Compound	Space group	System	Functional	Remark	Result	expt.
MoO3	-	2D form, in-plane εxx = εyy = +1%	DFT-LDA	-	calculated lowest direct bandgap 2.834 eV	-
austenite (Fe)	-	-	MACE-MPA-0 (machine-learned potential)	not the ground state	bulk modulus K 63 GPa	bulk modulus = 127 GPa (fcc, zero-pressure value from linear pressure fit, synchrotron X-ray diffraction)
HfZr3O8	Immm	-	GGA-PBE	-	ΔEf -3.42 eV/atom	-
trigonal ordered Si0.5Sn0.5	P-3m1	-	PW91	-	cell volume per atom 28.1 Å^3/atom	-
tetragonal RuCuAl4	I422	-	PET-OMat-S (machine-learned potential)	-	cell volume per atom 15.7 Å^3/atom	-
rhombohedral Al2CS	R-3m	-1% [1-100] uniaxial strain	SevenNet-l3i5 (machine-learned potential)	-	E(ε) − E(0) 0.806 meV atom⁻¹; uniaxial stress (+ tensile, − compressive) -2.091 GPa	-
orthorhombic Ti4CN3	Cmmm	+2% isotropic strain within the (001) plane	DFT-LDA	-	mean density of states in a window of roughly ±0.2 eV centred on EF 0.372 states/eV per atom; E(ε) − E(0) 14.72 meV atom⁻¹; mean biaxial stress (tension positive) 12.43 GPa	-
monoclinic TiSi2O6	C2	-1.5% isotropic strain within the (001) plane	rigid-ion Morse (force field)	without LO-TO splitting	highest optical phonon frequency at Γ 1035 cm⁻¹	-
rhombohedral BaCO3	R3m	-	MACE-MPA-0 (machine-learned potential)	-	ΔEf -2.44 eV/atom	BaCO3 (witherite, Pnma): formation enthalpy = -2.5212 eV/atom (298 K)
BiSbTe3	-	sheet	rSCAN	doubtful	ionization potential 5.43 eV	-
CsFe2Se3	Cmcm	-	GGA-PBEsol	not the ground state	mean density of states in a window of roughly ±0.4 eV centred on EF 0.759 states/eV per atom; spin polarization ratio near the Fermi energy 24.11 %; maximum local spin moment 2.473 μB	ordered moment = 1.705 μB (single crystal, for Fe, 4 K, single-crystal neutron diffraction)
Ti2ZrN3	P-3m1	on the lattice of Hf2ZrN3	GGA-PBE	-	mean density of states in a window of roughly ±0.4 eV centred on EF 0.442 states/eV per atom	-
In2Ga3AlP6	P3m1	-	AM05	-	directionally averaged hole effective mass (harmonic mean) 0.284 m_0	-
orthorhombic Ti2N2Se	Cmc2_1	-	GGA-PBEsol	-	density 3.701 g/cm^3; average nearest-neighbour interatomic distance 1.993 angstrom; cell parameter a 11.63 angstrom; b-axis lattice constant 5.896 angstrom; lattice parameter c 5.306 angstrom; Se-site bond length averaged over the 2 nearest neighbours 2.417 angstrom	-
orthorhombic TiSnSe4	Cmmm	-	DFT-LDA	-	calculated band-gap energy 0.00 eV	-
monoclinic CuNi3Sn2Bi	Cm	-1% [001] uniaxial strain	GGA-PBE	-	cell volume per atom 17.8 Å^3/atom	-